- HfNi$_{6}$Ge$_{6}$ in P6/mmm, hexagonal, -1.5% biaxial strain in the (0001) plane: r2SCAN+SOC volume 13 Å³/atom
- C$_{10}$H$_{6}$N$_{2}$O$_{4}$ in P$\bar{1}$, triclinic, at 4.5 GPa: rVV10 (remark: doubtful: the cell isn't fully relaxed) volume 8 Å³/atom; vs expt.: C10H6N2O4 (P-1) at ambient pressure: volume = 10.78 Å³/atom (diffraction)